DFT results

crystal, space group, system, theory, remark, result, lab value
ScAl₃O₆, "R3, #146", -, r2SCAN, -, ΔE_f -3.40 eV/atom, -
Zn2GeS4, I-4, (112) surface, r²SCAN+rVV10, -, surface energy σ 0.72 J/m², -
Rb4PbO4, P-1, interstitial H, "r²SCAN, against HSE06's band edges", -, H_i donor level below the CBM 1.44 eV; deepest defect level measured from the nearest band edge 1.44 eV, -
Cs2SiTe3, C2/m, -, r2SCAN, -, volume 46.1 Å^3/atom, -
"5% MoS₂-alloyed WS₂:Nb (N_Nb = 10^20.46 cm⁻³, T_growth = 1000 °C, anion share = 0.7)", -, -, VASP (PBEsol), an upper limit, log10 of the compensating charge concentration in cm⁻³ 12, -
threefold vacancy in HfO2 at Δμ(O) = −3 eV, -, -, "VASP (PBEsol, Makov-Payne)", Fermi level 2 eV below the conduction edge, E_form 1.81 eV, -
YPtP, "P6̄m2, #187", -, r2SCAN, -, volume 19.0 Å^3/atom, -
BeAl₂Te₄, "I4̄2m, #121", -, HSE06+D3, -, calculated energy band gap 1.86 eV, -
"CdTe, doped with 10^16.8 cm⁻³ P, grown at 485 °C with anion share 0.42", -, -, VASP (PBEsol with hybrid band edges), -, log10 of the free hole concentration p in cm⁻³ 16.73; log₁₀(solubility/cm⁻³) 16.49; supersaturation Δμ 0.0909 eV, -
Au contact to GaP(110) with 3 monolayers of interfacial ZnS, -, -, our DFT code (PBE), -, Schottky barrier height for electrons 1.76 eV; work of separation 0.899 J/m²; index of interface behavior S 0.20, -
CsYCdSe₃, "Cmcm, #63", -, HSE06, -, calculated energy band gap 3.11 eV, "optical gap = 2.54 eV (for light along the 11.1 Å axis, at an unstated temperature, by optical absorption, on a single crystal)"
BaOs₂AsP, "P4/mmm, #123", -, r2SCAN, -, total magnetic moment per atom 0.00 Bohr magnetons per atom, -